Simulation summary

GGA-PBE gives the (110) surface of HfTiSi4 (space group F222) (4.3 Å film) a density of electronic states g(E) within roughly 0.2 eV on either side of the Fermi level of 0.484 states/eV per atom.
GGA-PBE gives Sc₂AlGaN₄ (space group Cm, no. 8) a compression modulus of 198 GPa.
DFT-LDA predicts that rock-salt RbF (space group Fm-3m) has a theoretical energy gap of 5.66 eV. When it is measured, the band gap is 10.3 eV (rock salt, mostly low-temperature values).
GGA-PBEsol predicts that a neutral vacant Pt site in a sheet of HfPtSe₂Te₂ (36-atom host supercell, chemical potentials taken from the elemental phases) has a ΔE_f of 2.01 eV.
DFT-LDA gives TiCo6Si5Ge (space group P-6m2) (remark: doubtful: it includes the strain energy of another functional's geometry) a mixing energy relative to TiCo₆Ge₆ and TiCo₆Si₆ in the P6/mmm structure of 10.50 meV/atom.
GGA-PBE gives Hf₂Si (space group I4/mcm, no. 140) a density of electronic states g(E) within roughly 0.4 eV on either side of the Fermi level of 0.433 states/eV per atom.
HSE predicts that As₂Se₃ (space group C2/m, no. 12) has a theoretical energy gap of 0.91 eV. Measurements on As2Se3 (amorphous) find an optical gap of 1.8 eV (300 K, optical absorption).
GGA-PBEsol predicts that InAlS₃ (space group R3c, no. 161) (remark: doubtful: it includes the strain energy of another functional's geometry) has a ΔE_f of -0.81 eV atom⁻¹.
HSE06@PBE predicts that Rb2TeSe4 (space group C2/m) has a theoretical energy gap of 1.46 eV.
GGA-PBEsol gives Sc₃AlInN₅ (space group P2/m, no. 10) a ρ of 5.263 g cm⁻³, a mean nearest-neighbour distance of 2.182 Å, an a-axis length of 5.472 Å, a b lattice parameter of 3.158 Å, a lattice parameter c of 12.78 Å and a conventional unit-cell parameter β of 97.97 deg.
AM05 gives the Ga₃AlAs₄ (010) surface (space group Cm, no. 8) (10.2-Å-thick slab) an ionisation energy of 4.91 eV.
GGA-PBE gives Rb substituting for K (14-fold site) in K2H4PN (space group Pm) (1 in 8) an energy of substitution of 0.03 eV.
DFT-LDA predicts that the Cu₂Al₃ (001) surface (space group Immm, no. 71) (20.8-Å-thick slab) has an E_vac − E_F of 4.20 eV.
GGA-PBE predicts that WGeSi (space group Cmcm, no. 63) (remark: without LO-TO splitting) has a top zone-centre optical mode of 366 1/cm.
PBE+D3(BJ) predicts that a 2D sheet of BiSbSeTe₂ (space group R3m, no. 160) (2 ML) (remark: doubtful) has an EA of 4.37 eV.
r²SCAN gives the (010) surface of Hf2V2CN3 (space group C2/m) (6.1 Å film) an E_vac − E_F of 3.58 eV.
r²SCAN+D3(BJ) predicts that a 2D sheet of In₂TeSe (space group P3m1, no. 156) (2 ML) has a mean nearest-neighbour distance of 2.741 Å, a thickness between the outermost atoms of 13.89 Å and an average layer-to-layer distance of 8.335 Å.
HSE predicts that the (11-20) surface of delafossite LaCuO2 (space group R-3m) (5.8 Å film) has a theoretical energy gap of 2.98 eV.
HSE06@PBE gives the SiGe₃ (112̄0) surface (space group R3m, no. 160) (H-capped slab of thickness 4.0 Å) an ionisation energy of 5.38 eV.
GGA-PBE predicts that the HfTaNbC₃ (010) surface (space group Imm2, no. 44) (9.0-Å-thick slab) (remark: doubtful: it includes the strain energy of another functional's geometry) has a surface energy σ of 1.58 J m-2.
RPBE predicts that the (010) surface of TiSi2 (space group Immm) (11.9 Å film) has a theoretical energy gap of 0.00 eV. In the lab, bulk TiSi2 (Fddd) shows a band gap of 0 eV (a metal, no gap).
PET-MAD-S 1.6 (machine-learned potential) predicts that W₂MoS₈O (space group Cmmm, no. 65) (remark: doubtful: the cell and its end members may not have kept one structure) has a mixing energy relative to W₂MoO₉ and W₂MoS₉ in the Cmmm structure of 180.1 meV/atom.
PET-OMAD-S (machine-learned potential) gives the TiRuSi (001) surface (space group Pnma, no. 62) (7.2-Å-thick slab) a surface energy σ of 2.40 J m-2.
r²SCAN predicts that the MgTiO₃ (001) surface (space group C2/m, no. 12) (12.7-Å-thick slab) has a theoretical smallest valence-to-conduction band gap at the same k-point of 3.396 eV. In the lab, bulk MgTiO3 (geikielite, R-3) shows a band gap of 3.7 eV.